{"formula": "rock-salt aluminum nitride", "case": "-2% biaxial strain in the (001) plane", "measured": "unstrained AlN (P63mc): volume = 10.43 Å³/atom (diffraction)", "xc": "DFT (PBE)", "volume per atom [Å³/atom]": 8.2}
{"formula": "ordered PtS₀.₅Se₁.₅", "sg": "P2₁/m, monoclinic", "xc": "DFT (LDA)", "ΔE_f [eV/atom]": -0.40}